Q: What does SevenNet-0 (machine-learned potential) give for Mg2HfGeO6 in R3?
A: The volume is 10.9 Å³ per atom.

Task: estimate the SevenNet-l3i5 (machine-learned potential) result for Al1 Ga2 N2 P1 in #5.
Answer: volume 14.0 Å³ per atom

Task: estimate the PBEsol result for cadmium germanium diarsenide (CdGeAs2) in #115.
Answer: volume 25.2 Å³ per atom

Q: What does SevenNet-0 (machine-learned potential) give for K1 Rb3 Se4 Th1 in #1?
A: The volume is 40.3 Å³ per atom.

Q: What does r2SCAN give for NiCuAl2 in Fm-3m?
A: The volume is 12.3 Å³ per atom.

Q: What does PBEsol give for Al1 Co3 Cu2 Ni6 in #71?
A: The volume is 10.7 Å³ per atom.

Task: estimate the rigid-ion Morse (force field) result for high-temperature barium metasilicate.
Answer: volume 16.5 Å³ per atom

Task: estimate the PBEsol result for TaRh4Al5 in P4/mmm.
Answer: volume 13.8 Å³ per atom

Task: estimate the B1WC result for Mg1 S1 Se2 Te1 Zn3 in #8.
Answer: volume 23.7 Å³ per atom

Task: estimate the r2SCAN result for Hf12 S3 Te1 in #1.
Answer: volume 19.6 Å³ per atom

Task: estimate the HSE06 result for Mg1 Si1 Te4 Tl2 in #121.
Answer: volume 32.3 Å³ per atom

Q: What does PBEsol give for Co1 Mo1 Ni2 Si5 in #119?
A: The volume is 13.2 Å³ per atom.

Q: What does BLYP+D3(BJ) give for Au1 B1 O2 in #15 (remark: doubtful: it relaxed to a cell whose proportions differ from the given one's by over 8%)?
A: The volume is 12.8 Å³ per atom.

Task: estimate the SevenNet-l3i5 (machine-learned potential) result for Ca1 Cs4 F5 in #87.
Answer: volume 29.7 Å³ per atom

Q: What does PET-OMat-S+D3(BJ) (machine-learned potential) give for Al1 Ga2 In1 S2 Te2 in #8?
A: The volume is 26.6 Å³ per atom.

Q: What does r2SCAN give for Co1 O3 Pt1 in #65?
A: The volume is 10.6 Å³ per atom.

In experiments on FeNi3 (Pm-3m), the volume is 11.14 Å³/atom (diffraction).
Q: What does MACE-MPA-0 (machine-learned potential) give for awaruite (FeNi3)?
A: The volume is 11.2 Å³ per atom.

Q: What does LDA give for HgGaTeI in P3m1?
A: The volume is 30.3 Å³ per atom.

Task: estimate the PET-MAD-S 1.6 (machine-learned potential) result for Bi4 Sc4 Se3 Te1 in #107.
Answer: volume 25.6 Å³ per atom

Q: What does HSE06 give for Ag1 Cu8 in #12?
A: The volume is 12.7 Å³ per atom.

Task: estimate the PET-OMAD-S (machine-learned potential) result for Zr4GeC2S in P-6m2.
Answer: volume 15.6 Å³ per atom

Q: What does r2SCAN give for Bi1 Pt1 Se1 in #198?
A: The volume is 22.9 Å³ per atom.

Task: estimate the PET-MAD-S 1.6 (machine-learned potential) result for Pd2 Sn3 Sr3 in #12.
Answer: volume 28.2 Å³ per atom

Task: estimate the PBEsol result for Ba4Au2S4BrCl in P2/m (remark: doubtful: the cells may differ in a second way, such as a distortion that only some of them made, so their differences needn't come from the stated change).
Answer: volume 32.6 Å³ per atom

Q: What does PBEsol give for Cs1 Hg2 Se2 Te2 Tl1 in #5?
A: The volume is 36.9 Å³ per atom.

Q: What does vdW-DF2 give for Pd5 Pt3 Ru1 in #44 (remark: doubtful: the cells may be in different spin or electronic states, so their differences needn't come from the stated change)?
A: The volume is 17.0 Å³ per atom.

Task: estimate the HSE12s result for Ir2 Ti1 V1 Y1 in #22.
Answer: volume 18.3 Å³ per atom

Task: estimate the PBEsol result for Pd4 Ti1 in #87.
Answer: volume 14.6 Å³ per atom

Q: What does PET-OMAD-S (machine-learned potential) give for S1 Se3 Ti5 in #8?
A: The volume is 17.1 Å³ per atom.

Task: estimate the r2SCAN+D3(BJ) result for Pt1 S1 Se3 Zr1 in #8.
Answer: volume 23.1 Å³ per atom

Experiment gives Er (P63/mmc) a volume of 30.64 Å³/atom (diffraction).
Task: estimate the SevenNet-l3i5 (machine-learned potential) result for hcp erbium metal.
Answer: volume 31.0 Å³ per atom

Q: What does PBEsol give for Ag1 Hf1 Zr1 in #107?
A: The volume is 20.3 Å³ per atom.